First-principles data

HSE06 predicts that the Al2YbGe2 (0001) surface in No. 164 (film thickness 13.5 Å) (remark: doubtful: it includes the strain energy of another functional's geometry) has a surface energy per unit area of 0.85 J/m².

HSE06 gives the PdPtTeSe3 (010) surface in No. 7 (film thickness 18.0 Å) a theoretical E_gap of 0.00 eV.

PBEsol+DMFT predicts that Ir on the Co site (IrCo) in Co4TaZr in No. 216 (substituted fraction x = 1/16) has a maximum long-time d-shell magnetic moment in the paramagnetic phase of 0.303 μB and a largest instantaneous d-shell magnetic moment of 1.508 μB.

LDA gives the AlCu2Ca (10-10) surface in No. 194 (film thickness 7.3 Å) a density of states within about 0.2 eV of the Fermi energy of 0.572 states/eV per atom.

PET-OMat-S (machine-learned potential) gives a neutral Cr antisite on the Nb site (CrNb) in CrNb in No. 221 (32-atom supercell, Cr-rich conditions) a defect formation energy of 0.51 eV.

PBEsol gives the FeMnTi2 (110) surface in No. 225 (film thickness 8.3 Å) a net magnetization of 0.36 Bohr magnetons per atom.

HSEsol gives a sheet of MgTe in R-3m (1 layer) a theoretical minimum direct band gap of 3.806 eV. In experiments on bulk MgTe (F-43m), the band gap is 3.5 eV (quoted in the Experimental column of Table 1).

r²SCAN predicts that MgPb2SSe2 in P3m1 has a CBM effective mass of 0.27 m_0.

PBEsol gives Ga on the Si site (GaSi) (site 10 of 10) in SnSi10C in No. 6 (substituted fraction x = 1/40) a substitution energy E_sub of 0.53 eV.

r²SCAN predicts that the (001) surface of La2PtN2 in I4/mmm (12.6 Å film) has a mean NN distance of 2.268 angstrom, a slab thickness d between the centres of the outermost atoms of 10.62 angstrom and a shortest interatomic contact of 2.104 angstrom.

PBEsol predicts that B on the C site (BC) (site 1 of 8) in NbZr3Si4C8 in No. 6 (substituted fraction x = 1/16) has a substitution energy E_sub of 0.90 eV.

r²SCAN predicts that a neutral Ge-on-Pt antisite in BaPtSnGe2 in I4mm (25-atom cell) has a density of states within about 0.4 eV of the Fermi energy of 0.313 states/eV per atom.

r²SCAN predicts that Li2TiO3 in C2/c has a unit-cell parameter a of 5.146 angstrom, a b-axis length of 8.573 angstrom, a unit-cell parameter c of 5.032 angstrom, a density of 3.539 g cm⁻³, a mean NN distance of 1.983 angstrom and an angle β between the conventional lattice vectors a and c of 111.9 °. Measurements on Li2TiO3 (β, C2/c) find a density of 3.411 g/cm³ (ceramic, biphasic sample, nominal 90 mol% Li2TiO3 in Li4SiO4, XRD Rietveld refinement).

vdW-DF-cx predicts that the (100) surface of SrSeO3 in Pnma (6.2 Å film) (remark: doubtful: it includes the strain energy of another functional's geometry) has a surface energy per unit area of 0.48 J/m².

HISS predicts that vanadium on the Mo site in CuMoZr2 in No. 225 (substituted fraction x = 1/8) has a density of states within about 0.4 eV of the Fermi energy of 0.580 states/eV per atom, a spin polarization near the Fermi level of -2.34 % and a highest spin magnetic moment among all atomic sites of 2.824 μB.

r²SCAN predicts that Sr on the La site (SrLa) in Pt3RhLa2Si4 in No. 21 (substituted fraction x = 1/6) has a density of states within about 0.4 eV of the Fermi energy of 0.476 states/eV per atom.

HSE06 gives the Al5Ga4Zn (110) surface in No. 10 (film thickness 4.1 Å) (remark: doubtful: it includes the strain energy of another functional's geometry) a surface energy per unit area of 0.70 J/m².

r²SCAN+rVV10 predicts that a neutral Cr-site vacancy (VCr) in AuPt6Cr in No. 123 (32-atom simulation cell) (remark: doubtful) has a total magnetization of the cell of 8.362 μB.

HSE06 predicts that a neutral Cl self-interstitial (Cl_{i}) in Cd3AsCl2Br in No. 6 (28-atom simulation cell) (remark: doubtful: a hybrid seldom loses a moment, so this one has probably kept a false state from its start) has a theoretical maximum bandgap in the neighbourhood of the Fermi energy of 1.470 eV, a theoretical energy gap between occupied and unoccupied states of 0.000 eV, a total magnetization of the cell of 0.000 μB and a highest spin magnetic moment among all atomic sites of 0.000 μB.

r²SCAN predicts that the NiW2P3 (100) surface in No. 12 (film thickness 12.1 Å) has a mean NN distance of 2.339 angstrom, a slab thickness d between the centres of the outermost atoms of 10.84 angstrom and a shortest interatomic contact of 2.270 angstrom.

HSE06 predicts that Co2Sb3 in No. 167 (remark: doubtful: the average over energy may be far from the value at the Fermi level itself, and can even change the other way) has a density of states within about 0.4 eV of the Fermi energy of 0.460 states/eV per atom.

PBEsol+D3(BJ) predicts that La2Mg in No. 63 has a theoretical E_gap of 0.00 eV.

r²SCAN gives a neutral Pb-site vacancy (VPb) (site 1 of 2) in TiHfPb2O6 in No. 8 (30 atoms per supercell, pure elements as reference) a defect formation energy of 5.14 eV.

HISS gives the NbSmNaKO5 (100) surface in No. 129 (film thickness 5.6 Å) a theoretical E_gap of 4.83 eV.